First-principles data

When Sc2Ge2O7 (C2/m) (at 9 GPa) is calculated with r2SCAN meta-GGA, the cell volume per atom is 11.9 A^3/atom.
When Mg$_2$CuCdO$_4$ (Pmm2) is calculated with rev-vdW-DF2, the cell volume per atom is 12.1 A^3/atom.
When Ga$_2$InBSb$_4$ (P$\bar{4}$m2) is calculated with MACE-MPA-0 (machine-learned potential), the cell volume per atom is 27.9 A^3/atom.
We ran SCAN+rVV10 on Pt$_2$Sn$_2$TaS$_{10}$ (C2/m) and found that its density of states within about 0.4 eV of the Fermi energy is 0.269 states/eV per atom.
When LiNiMg$_2$ (Fm$\bar{3}$m) is calculated with PBEsol+DMFT, the theoretical band gap E$_g$ is 0.00 eV.
When CuK$_7$O$_4$ (Imm2) is calculated with MACE-MPA-0 (machine-learned potential) (remark: doubtful: it relaxed to a cell whose proportions differ from the given one's by over 8%), the bulk modulus K is 18 GPa.
When HfAlScMgO$_6$ (R3) is calculated with HSE06 hybrid DFT, the theoretical band gap E$_g$ is 6.43 eV.
When RbMnP (P4/nmm) is calculated with rev-vdW-DF2 (remark: doubtful: this method may have relaxed the cell to another structure than the given one), the density is 3.358 g/cc, the mean nearest-neighbour distance is 2.681 angstrom, the a-axis lattice constant is 3.921 angstrom, the lattice constant c is 11.03 angstrom and the average P-site bond length (4 nearest neighbors) is 2.332 angstrom. As measured, it has a = 4.266 Å (powder, 12.5 K, neutron diffraction).
We ran r2SCAN meta-GGA on BiCoHf$_3$ (P2$_1$/m) and found that its density is 12.85 g/cc, its mean nearest-neighbour distance is 2.622 angstrom, its a-axis lattice constant is 7.640 angstrom, its unit-cell parameter b is 3.918 angstrom, its lattice constant c is 7.661 angstrom and its conventional unit-cell parameter β is 115.1 °.
We ran rVV10 on C$_2$N$_2$S$_3$ (Pnma) (remark: doubtful: it relaxed to a cell whose proportions differ from the given one's by over 8%) and found that its cell volume per atom is 18.7 A^3/atom. Measurements on it find a volume of 19.37 Å³/atom (diffraction).
When C$_{22}$H$_{12}$S$_2$ (P2$_1$) (under 6 GPa pressure) is calculated with r2SCAN+D3(BJ), the a-axis lattice constant is 5.777 angstrom, the unit-cell parameter b is 6.567 angstrom, the lattice constant c is 15.64 angstrom, the density is 1.907 g/cc, the mean nearest-neighbour distance is 1.199 angstrom and the minimum first-shell coordination distance d$_{min}$ of C is 1.077 angstrom. In the lab, C22H12S2 (P21) shows a = 6.187, b = 7.662, c = 16.21 Å (single crystal, 293 K, single-crystal X-ray diffraction, on the paper's own axes).
When GaInNa$_2$S$_4$ (Amm2) is calculated with r2SCAN meta-GGA, the ΔE$_f$ is -1.05 eV per atom.
We ran SevenNet-l3i5 (machine-learned potential) on NiNbTa (P4/nmm) and found that its Hill shear modulus is 43.35 GPa, its isotropic Young's modulus in the Voigt–Reuss–Hill (VRH) scheme is 122.1 GPa, its stiffness matrix element C11 is 260.4 GPa, its stiffness matrix element C12 is 197.1 GPa, its stiffness matrix element C13 is 199.5 GPa and its stiffness matrix element C33 is 298.6 GPa.
When Al$_2$Bi$_3$ScO$_9$ (C2/m) is calculated with HSE06 hybrid DFT, the theoretical band gap E$_g$ is 2.68 eV.
When Ti2Ag2CoCuAl2 (P-4m2) (on the lattice of Ti2Rh2CoCuAl2) is calculated with DFT (PBEsol), the density of states within about 0.2 eV of the Fermi energy is 0.563 states/eV per atom.
When CaCd2S3 (C2/m) (on the lattice of CaMg2S3) is calculated with HSE06 hybrid DFT, the theoretical band gap E$_g$ is 2.74 eV.